First-principles data

LaRu2Si2 [I4/mmm, no. 139] by LAK → average DOS within approximately ±0.2 eV of the Fermi level 0.413 states/eV per atom
AlB2-type ZrB2 by DFT-PBEsol → average DOS within approximately ±0.2 eV of the Fermi level 0.098 states/eV per atom, direction-averaged Drude plasma frequency 4.424 eV, free-carrier plasma energy in the ab plane 4.496 eV, c-axis Drude plasma frequency 4.276 eV, product of resistivity and electron mean free path, averaged over directions 23.05 10⁻¹⁶ Ω m², product of resistivity and electron mean free path in the ab plane 22.24 10⁻¹⁶ Ω m²
alpha-NiS [P63/mmc, no. 194], at 5 GPa by DFT-r2SCAN → average DOS within approximately ±0.2 eV of the Fermi level 0.607 states/eV per atom, average Fermi velocity 3.589 10⁵ m/s, direction-averaged Drude plasma frequency 4.530 eV, free-carrier plasma energy in the ab plane 3.858 eV, c-axis Drude plasma frequency 5.638 eV, product of resistivity and electron mean free path, averaged over directions 11.27 10⁻¹⁶ Ω m²
HfWTiC3 [P3m1, no. 156] by DFT-r2SCAN → average DOS within approximately ±0.2 eV of the Fermi level 0.237 states/eV per atom
1T-PdTe2, at 1 GPa by WC+SOC → average DOS within approximately ±0.2 eV of the Fermi level 0.494 states/eV per atom, average Fermi velocity 6.476 10⁵ m/s
ZrN [Fm-3m, no. 225], on the lattice of ZrC by DFT-PBEsol → average DOS within approximately ±0.2 eV of the Fermi level 0.357 states/eV per atom, average Fermi velocity 9.697 10⁵ m/s, direction-averaged Drude plasma frequency 8.414 eV, product of resistivity and electron mean free path, averaged over directions 6.917 10⁻¹⁶ Ω m²; vs measured: ZrN (Fm-3m): plasma energy 8.07 eV (at room temperature, by spectroscopic ellipsometry, on an epitaxial film)
Zr [Fm-3m, no. 225] by DFT-r2SCAN → average DOS within approximately ±0.2 eV of the Fermi level 1.423 states/eV per atom, average Fermi velocity 4.940 10⁵ m/s, direction-averaged Drude plasma frequency 6.538 eV, product of resistivity and electron mean free path, averaged over directions 6.174 10⁻¹⁶ Ω m²
YPt2 [Fd-3m, no. 227] by DFT-PBE → average DOS within approximately ±0.2 eV of the Fermi level 0.585 states/eV per atom
B2 ScZn [Pm-3m, no. 221] by DFT (LDA) → average DOS within approximately ±0.2 eV of the Fermi level 0.995 states/eV per atom, average Fermi velocity 3.195 10⁵ m/s
VNbCN [P3m1, no. 156] by DFT-PBE → average DOS within approximately ±0.2 eV of the Fermi level 0.511 states/eV per atom, average Fermi velocity 3.652 10⁵ m/s
rock-salt TaC [Fm-3m], at 2.5 GPa by DFT-PBE → average DOS within approximately ±0.2 eV of the Fermi level 0.309 states/eV per atom, average Fermi velocity 9.710 10⁵ m/s
NbRh [P4/mmm, no. 123] by DFT (LDA) → average DOS within approximately ±0.2 eV of the Fermi level 0.796 states/eV per atom, average Fermi velocity 6.326 10⁵ m/s, Hill-averaged shear modulus GH 93.40 GPa, Young's modulus (Voigt–Reuss–Hill average) 249.9 GPa, elastic stiffness coefficient c11 416.3 GPa, elastic stiffness coefficient c12 140.3 GPa
hcp Re [P63/mmc, no. 194], -2.4% biaxial strain in the (0001) plane by AM05 → average DOS within approximately ±0.2 eV of the Fermi level 0.717 states/eV per atom, direction-averaged Drude plasma frequency 8.379 eV, free-carrier plasma energy in the ab plane 7.680 eV, c-axis Drude plasma frequency 9.627 eV, product of resistivity and electron mean free path, averaged over directions 5.423 10⁻¹⁶ Ω m², product of resistivity and electron mean free path in the ab plane 6.524 10⁻¹⁶ Ω m²
PtAl5 [P4/mmm, no. 123], on the lattice of NiAl5 by DFT (LDA) → average DOS within approximately ±0.2 eV of the Fermi level 0.363 states/eV per atom
BaRh2P2 [I4/mmm, no. 139] by vdW-DF-cx → average DOS within approximately ±0.2 eV of the Fermi level 0.665 states/eV per atom
BaSn5 [P6/mmm], on the lattice of BaAu5 by DFT-PBEsol → average DOS within approximately ±0.2 eV of the Fermi level 0.507 states/eV per atom, direction-averaged Drude plasma frequency 6.669 eV, free-carrier plasma energy in the ab plane 5.872 eV, c-axis Drude plasma frequency 8.028 eV, product of resistivity and electron mean free path, averaged over directions 11.44 10⁻¹⁶ Ω m², product of resistivity and electron mean free path in the ab plane 12.80 10⁻¹⁶ Ω m²
MoSiC2 [R3m] by WC → average DOS within approximately ±0.2 eV of the Fermi level 0.390 states/eV per atom, average Fermi velocity 3.086 10⁵ m/s
HfBr2 [Fm-3m] by AM05 → average DOS within approximately ±0.2 eV of the Fermi level 1.505 states/eV per atom
TiRu2Al [Fm-3m, no. 225], on the lattice of TiNi2Al by DFT (LDA) → average DOS within approximately ±0.2 eV of the Fermi level 0.791 states/eV per atom, average Fermi velocity 3.778 10⁵ m/s
RuWMo2 [Fm-3m, no. 225] by DFT-r2SCAN → average DOS within approximately ±0.2 eV of the Fermi level 1.181 states/eV per atom, average Fermi velocity 4.240 10⁵ m/s, Hill-averaged shear modulus GH 99.14 GPa, Young's modulus (Voigt–Reuss–Hill average) 267.0 GPa, elastic stiffness coefficient c11 397.3 GPa, elastic stiffness coefficient c12 236.5 GPa
CrB-type CaSi [Cmcm, no. 63] by DFT-r2SCAN → average DOS within approximately ±0.2 eV of the Fermi level 0.369 states/eV per atom, average Fermi velocity 3.572 10⁵ m/s, direction-averaged Drude plasma frequency 2.709 eV, product of resistivity and electron mean free path, averaged over directions 31.34 10⁻¹⁶ Ω m²
Cd2ZnGe [F-43m, no. 216] by DFT-r2SCAN → average DOS within approximately ±0.2 eV of the Fermi level 0.305 states/eV per atom, average Fermi velocity 10.47 10⁵ m/s
Heusler LiPd2Ge [Fm-3m] by WC → average DOS within approximately ±0.2 eV of the Fermi level 0.452 states/eV per atom, average Fermi velocity 7.096 10⁵ m/s
NiCuAl2 [P4/mmm, no. 123] by DFT-PBEsol → average DOS within approximately ±0.2 eV of the Fermi level 0.223 states/eV per atom, average Fermi velocity 9.326 10⁵ m/s, Hill-averaged shear modulus GH 69.40 GPa, Young's modulus (Voigt–Reuss–Hill average) 180.7 GPa, elastic stiffness coefficient c11 200.2 GPa, elastic stiffness coefficient c12 128.1 GPa